DFT results

Formula, Space group, System, Method, Result, expt.
ordered Cd0.5Mg0.5S0.5Se0.5, "Cm, monoclinic", -, DFT-HSE06, calculated smallest direct gap 2.646 eV, -
ordered Ca2NCl0.5I0.5, "P-6m2, hexagonal", external pressure of 8 GPa, TPSSh, calculated smallest direct gap 3.110 eV, -
tantalum pentoxide, "C2/m, monoclinic", external pressure of 12 GPa, DFT-PBEsol, calculated smallest direct gap 2.169 eV, "Ta2O5 (Amm2) at ambient pressure: band gap 4.0 eV (powder, diffuse reflectance)"
ordered RbNa0.5Li0.5ZnSe2, "C222, orthorhombic", -, evGW0@PBEsol, calculated smallest direct gap 2.946 eV, -
ordered MgS0.5Te0.5, "I-42d, tetragonal", external pressure of 3 GPa, evGW0@r2SCAN, calculated smallest direct gap 4.202 eV, -
CZTS, "I-4, tetragonal", uniaxial [001] strain of +3%, DFT-HSE06, calculated smallest direct gap 1.414 eV; strain energy per atom 3.055 meV atom⁻¹; uniaxial stress σ (positive in tension) 1.663 GPa, -
lead metaniobate, "C2/m, monoclinic", -, vdW-DF2, calculated smallest direct gap 2.913 eV, -
silver aluminum telluride, "P-4m2, tetragonal", at the lattice parameters of AgGaTe2, B1WC, calculated smallest direct gap 1.456 eV, unstrained AgAlTe2 (I-42d): band gap 2.3 eV
SrPtTeO6, "P312, trigonal", -1.5% biaxial strain parallel to (0001), r2SCANh+SOC, calculated smallest direct gap 3.746 eV, -
Cs2Li4PSb, Pmm2, -, PBEsol+D3(BJ)+SOC, calculated smallest direct gap 0.836 eV, -
ordered Ba0.5Sr0.5Si2, "F-43m, cubic", at the lattice parameters of BaSrAl4, DFT-HSE06, calculated smallest direct gap 1.081 eV, -
calcium bismuth oxide (Ca4Bi2O), "I4/mmm, tetragonal", [001]–[110] shear strain: +4.5%, DFT-HSE06, calculated smallest direct gap 1.746 eV; strain energy per atom 4.630 meV atom⁻¹; shearing stress 1.248 GPa, -
GeSi2, "P-3m1, trigonal", external pressure of 1.5 GPa, GLLB-SC, calculated smallest direct gap 1.773 eV, -
ordered AlP0.5Sb0.5, "Pmc21, orthorhombic", uniaxial [001] strain of +2.4%, DFT-r2SCAN, calculated smallest direct gap 1.209 eV, -
cesium yttrium sulfide (CsYS2), "R-3m, rhombohedral", -, WC, calculated smallest direct gap 2.616 eV, -
ordered Zr0.5Ti0.5PtSi, "P-4m2, tetragonal", -0.8% biaxial strain parallel to (100), DFT-HSE06, calculated smallest direct gap 1.733 eV, -
ordered ZnSe0.125Te0.875, "P3m1, trigonal", -, r2SCAN0, calculated smallest direct gap 2.582 eV, -
zinc-blende GaAs, F-43m, +1.5% uniaxial strain along [001], MN15-L, calculated smallest direct gap 1.580 eV, "unstrained GaAs (sphalerite, F-43m): band gap 1.42 eV (298 K)"
CsTlCu2Br3Cl, "P1, triclinic", -, DFT-PBEsol, calculated smallest direct gap 2.635 eV, -
lead zinc selenide (Pb3Zn2Se5), "R3m, rhombohedral", +1% biaxial strain parallel to (0001), DFT-HSE06, calculated smallest direct gap 1.277 eV, -
chalcopyrite Ga0.5Al0.5N, -, "(100) plane strained biaxially by +2.4%, remaining dimensions unchanged", DFT-HSE06, calculated smallest direct gap 3.808 eV, -
ordered In0.8Al0.2N, "I-4m2, tetragonal", -, DFT-r2SCAN, calculated smallest direct gap 0.395 eV, -
gallium tantalate, "F-43m, cubic", -, TM, calculated smallest direct gap 4.802 eV, -
strontium lanthanum silver fluoride (Sr2LaAgF8), "I4/mmm, tetragonal", -, WC, calculated smallest direct gap 3.463 eV, -